First-principles data

| crystal | space group | case | theory | remark | result | measured |
|---|---|---|---|---|---|---|
| GaNbO<sub>4</sub> (gallium niobate) | C2/m | +1.5% equibiaxial strain in (001), other strain components zero | PBEsol | - | energy difference ΔE with respect to the unstrained lattice 7.094 meV atom⁻¹; mean biaxial stress (tension positive) 5.853 GPa | - |
| anti-CdI2-type Ti2O | P-3m1 | -2% uniaxial strain along [1-100] | HISS | - | lowest zone-center optical phonon frequency (negative if imaginary) 197.7 cm-1 | - |
| LaSc<sub>2</sub>Ga<sub>3</sub> | P4/mmm | under biaxial strain of +0.8% in the (001) plane | rev-vdW-DF2 | - | cell volume per atom 21.0 Å³ per atom | - |
| BaSiF<sub>6</sub> (barium fluorosilicate) | R-3m | +3% strain along the [0001] axis, no transverse cell relaxation | HSE06 | without LO-TO splitting | top zone-centre optical mode 712 cm-1 | - |
| IrGe | P213 | - | r²SCAN-L | - | formation energy from the elements -0.10 eV/atom | IrGe (Pnma): formation enthalpy -66.21 kJ/mol (direct synthesis calorimetry) |
| MgYNiCu | F-43m | - | PBEsol | without LO-TO splitting | top zone-centre optical mode 250 cm-1 | - |
| VIrGe | F-43m | - | PBEsol | - | cell volume per atom 16.0 Å³ per atom | - |
| RbCdIrI<sub>2</sub>Br<sub>2</sub>Cl<sub>2</sub> | P1 | - | HSE06 | - | formation energy from the elements -1.02 eV/atom | - |
| Be<sub>2</sub>CuAlTe<sub>4</sub> | I-42m | at 4.5 GPa | r2SCAN | - | lattice constant a 5.704 angstrom; unit-cell parameter c 11.50 angstrom; mass density 5.495 g/cm^3; mean nearest-neighbour distance 2.449 angstrom; min. Te–1NN distance 2.419 angstrom; d<sub>max</sub> from Te to its first coordination shell 2.571 angstrom | - |
| BaCu<sub>2</sub>Si<sub>2</sub>N | Fmmm | - | r2SCAN | - | lattice constant a 5.797 angstrom; unit cell dimension b 5.793 angstrom; unit-cell parameter c 11.83 angstrom; mass density 5.593 g/cm^3; mean nearest-neighbour distance 2.142 angstrom; Ba–neighbour distance averaged over the 4 closest atoms 2.897 angstrom | - |
| VCrSe4 | P2/m | - | PBEsol+DMFT | - | largest local d moment surviving at long times in the paramagnet 2.851 μB; instantaneous d-shell moment (maximum over sites) 3.168 μB | - |
| CaBiBO<sub>4</sub> | C2/m | - | MACE-MPA-0+D3(BJ) (machine-learned potential) | - | cell volume per atom 13.2 Å³ per atom | - |
| NbAs (niobium arsenide) | I4<sub>1</sub>md | under biaxial strain of -1.2% in the (100) plane | PBEsol | - | energy difference ΔE with respect to the unstrained lattice 4.091 meV atom⁻¹; mean biaxial stress (tension positive) -3.122 GPa | - |
| MgSn<sub>2</sub>S<sub>3</sub> | I4/mmm | - | HSE06 | - | formation energy from the elements -0.70 eV/atom | - |
| NaAgPbSnCl6 | R3 | - | PBEsol | doubtful: two programs disagree under PBEsol | birefringence Δn (n<sub>e</sub> − n<sub>o</sub>) -0.035 | - |
| NiSn<sub>2</sub> | Fm-3m | - | HSE06 | without LO-TO splitting | top zone-centre optical mode 167 cm-1 | - |